RuCu2O2F4 (space group #12)
functional: r2SCAN
mean atomic volume: 14 Å^3/atom

BaRuNi3O8 (space group #166)
functional: r2SCAN
unit-cell parameter a: 5.795 Å
lattice constant c: 18.83 Å
density: 4.934 g/cm^3
⟨dNN⟩: 1.974 Å

Zn3CdHgSeTe4 (space group Pm), +3% uniaxial strain along [010]
functional: Stillinger-Weber (force field)
strain energy: 4.600 meV/atom
uniaxial normal stress (compression negative): 1.735 GPa

C20H10Cl8O4 (space group #2)
functional: LDA
mean atomic volume: 12 Å^3/atom

SrCu2O2 (space group #141), uniaxial [110] strain of +2.25%, laterally clamped
functional: PBEsol
reciprocal of the direction-averaged inverse hole effective mass: 0.732 m₀
strain energy: 1.811 meV/atom
uniaxial normal stress (compression negative): 2.054 GPa

YSc2Si4 (space group #71)
functional: PET-OMat-S (machine-learned potential)
heat of formation: -0.7 eV per atom

WCo (space group #221)
functional: PBEsol
remark: not the ground state
magnetic moment per atom: 0.8 μ_B/atom

ZrB12 (space group Fm-3m), -1.2% biaxial strain in the (111) plane
functional: HSE06
calculated bandgap: 0.0 eV
observed: unstrained ZrB12 (Fm-3m): band gap 0 eV (a metal, no gap)